Crystal & Space group & System & Functional & Remark & Result & experiment \\
\hline
Cu3S2Se & P3m1 & - & PET-MAD-S 1.6 (machine-learned potential) & - & C44 19.00 GPa & - \\
ClNa & P63mc & cell parameters taken from AgCl & DFT-PBE & - & calculated energy band gap 5.09 eV & unstrained ClNa (Fm-3m): band gap 9.0 eV (approximate value) \\
Hg3MgTe4 & Cm & - & DFT-PBEsol & - & E_form -0.28 eV per atom & - \\
AgAl5 & C2/m & - & EAM (force field) & without LO-TO splitting & maximum zone-center phonon frequency (no LO-TO splitting) 293 cm⁻¹ & - \\
CrN4Nb2W & P-3m1 & - & SevenNet-0 (machine-learned potential) & not the ground state & volume per atom 10.5 Å³/atom & - \\
FeCo3PtNi3 & P4mm & - & BLYP & doubtful: it includes the strain energy of another functional's geometry & E_form -0.04 eV per atom & - \\
AlGeO6Si & P2 & (001) plane strained biaxially by +1.6%, remaining dimensions unchanged & DFT (LDA) & - & mean distance to the closest neighbouring atom 1.672 Å; shortest Ge–neighbor distance in the first coordination shell 1.733 Å; largest Ge–ligand distance in the first coordination shell 1.757 Å & - \\
cotunnite-type BaI2 & - & +1.5% [100] uniaxial strain & DFT-PBE & - & volume per atom 44.2 Å³/atom & unstrained BaI2 (Pnma): volume 42.18 Å³/atom (diffraction) \\
SiGe & P-6m2 & - & GFN1-xTB (tight binding) & - & C44 29.76 GPa; Voigt-Reuss-Hill Poisson ratio ν_VRH 0.292; calculated Vickers hardness (empirical relation) 5.657 GPa; aggregate compressional wave velocity V_P 5.933 km/s; polycrystalline transverse sound velocity 3.215 km/s; θ_D from the mean sound velocity 375.2 K & - \\
L10 IrMn & P4/mmm & - & DFT-PBE & - & density of states N(E) averaged over approximately E_F ± 0.4 eV 1.045 states/eV per atom; largest atomic spin magnetic moment 2.371 μB & - \\
CGe2Sn3 & P3m1 & - & rev-vdW-DF2 & - & unit cell dimension a 3.537 Å; c lattice constant 12.96 Å; calculated density 6.069 g/cm^3; mean distance to the closest neighbouring atom 2.376 Å; shortest Ge–neighbor distance in the first coordination shell 1.928 Å; largest Ge–ligand distance in the first coordination shell 2.779 Å & - \\
As2Pt3Zn3 & Pmm2 & - & DFT-PBEsol & - & density of states N(E) averaged over approximately E_F ± 0.2 eV 0.432 states/eV per atom & - \\
Al3C5Ti3 & P63/mmc & - & DFT-PBE & - & density of states N(E) averaged over approximately E_F ± 0.4 eV 0.132 states/eV per atom & - \\
rock-salt PbSe & - & (001)-plane biaxial strain: +0.8% & DFT-PBE & - & harmonic mean of the directional hole effective masses 0.138 m₀; E_strained − E_unstrained 1.395 meV/atom; average in-plane stress (tensile positive) 0.959 GPa & unstrained PbSe (Fm-3m): hole mass 0.34 m_e (weighted average) \\
Ge2SiSn3 & P3m1 & - & DFT-PBEsol & - & E_form 0.12 eV per atom & - \\
half-Heusler MnPtSn & - & (111)-plane biaxial strain: -2% & DFT-PBEsol & - & volume per atom 18.8 Å³/atom & unstrained MnPtSn (F-43m): volume 20.48 Å³/atom (diffraction) \\
MoNbN2 & P4/mmm & - & MACE-MPA-0 (machine-learned potential) & - & volume per atom 10.8 Å³/atom & - \\
defect chalcopyrite Ga2S4Zn & I-4 & - & HSE06@PBE & - & calculated energy band gap 3.47 eV & - \\
Sr4RhSbO8 & C2/m & - & DFT-PBE & doubtful: it includes the strain energy of another functional's geometry & E_form -2.16 eV per atom & - \\
PTa & P-6m2 & cell parameters taken from MoP & DFT-r2SCAN & - & density of states N(E) averaged over approximately E_F ± 0.2 eV 0.139 states/eV per atom & - \\
HfMoC2 & P4/mmm & - & MACE-MPA-0 (machine-learned potential) & - & volume per atom 11.4 Å³/atom & - \\
rhombohedral Cr2S3 & R-3 & - & HSE03 & - & calculated lowest direct band-gap energy E_dir 1.140 eV; largest atomic spin magnetic moment 2.745 μB & band gap 0.98 eV (powder, UV-Vis absorption), ordered moment 1.82 μB (β, for Cr, 4.2 K, Cr III site) \\
Se4TaW & - & ultrathin sheet, under an in-plane biaxial strain of +0.75% & DFT-PBEsol & - & E_vac − E_F 5.38 eV & - \\
zinc-blende TeZn & - & (110)-plane biaxial strain: -3% & DFT-PBE & - & volume per atom 28.4 Å³/atom & unstrained TeZn (F-43m): volume 28.08 Å³/atom (diffraction) \\